As3 In4 N1 (Amm2, orthorhombic) / HSE06 hybrid DFT / lowest optical phonon at the zone centre (negative if imaginary): 39.78 cm⁻¹
Ag1 Mn2 Te4 Tl1 (I$\bar{4}$2m, tetragonal) / MS0 / hole mass (harmonic mean over directions): 0.389 m_e / largest spin moment on one atom: 4.321 μB
Ga2In5P7 (Imm2) / DFT (PBEsol) / formation energy: -0.25 eV/atom
Cu1 Pd1 Zn2 (Fm$\bar{3}$m, cubic) / HSE06 hybrid DFT (remark: doubtful: it includes the strain energy of another functional's geometry) / formation energy: -0.40 eV/atom
Co1 Cu1 Pd8 (Cmmm, orthorhombic), at 3 GPa / r2SCAN meta-GGA (remark: without LO-TO splitting) / highest zone-center phonon: 245 cm-1
Al2 Cu1 Ni1 (P$\bar{6}$m2, hexagonal) / EAM (force field) (remark: doubtful: it relaxed to a cell whose proportions differ from the given one's by over 8%) / volume: 14.1 Å³/atom
Al1 Li1 Mo1 Os1 (F$\bar{4}$3m, cubic), +2.4% biaxial strain in the (001) plane / r2SCAN+SOC / volume: 14.1 Å³/atom
KSrCO3F (P-6m2), -3% biaxial strain in the (0001) plane / r2SCAN meta-GGA / calculated smallest direct gap: 4.785 eV [experimental value: unstrained KSrCO3F (P-6m2): optical gap = 6.36 eV (single crystal, UV transmission cut-off wavelength)]
Ag1 O1 Se1 Y1 (P4/nmm, tetragonal) / MACE-MPA-0 (machine-learned potential) / lowest optical phonon at the zone centre (negative if imaginary): 25.93 cm⁻¹
D022 tantalum trialuminide, +1.5% shear strain between [100] and [001] / HSE06 hybrid DFT (remark: without LO-TO splitting) / highest zone-center phonon: 364 cm-1
Cu1 In1 Se4 Si1 (I$\bar{4}$, tetragonal) / PET-MAD-S 1.6 (machine-learned potential) (remark: without LO-TO splitting) / highest zone-center phonon: 409 cm-1
ilmenite lithium niobate / DD-r2SCANH / calculated band gap: 6.51 eV [experimental value: LiNbO3 (ferroelectric, R3c): optical gap = 3.78 eV (direct, optical absorption)]
MgAl2GeO6 (R3) / TASK / electron effective mass: 0.51 m_e
tantalum diselenide (R$\bar{3}$m, rhombohedral), +1% biaxial strain in the (0001) plane / revTPSS / density of states within about 0.2 eV of the Fermi level: 0.573 states/eV per atom / mean Fermi velocity: 4.725 10⁵ m/s
Co3 Pt3 Ru3 Ta2 V1 (P$\bar{1}$, triclinic) / DFT (PBEsol) / volume: 13.4 Å³/atom
Ba5 O2 Se4 Sr1 (C2/m, monoclinic) / DFT (PBEsol) / formation energy: -2.16 eV/atom